C10H10Br2O2 (Cc): theory against experiment

Volume: measured: 11.84 Å³/atom (295 K, diffraction) | calculated: PET-OMAD-S+D3(BJ) (machine-learned potential) 10.6 Å³/atom; HSE06+D3 11.32 Å³/atom; r2SCAN+D3(BJ) 10.91 Å³/atom; DFT (LDA) 10.05 Å³/atom; r2SCAN+rVV10 10.76 Å³/atom; rVV10 10.81 Å³/atom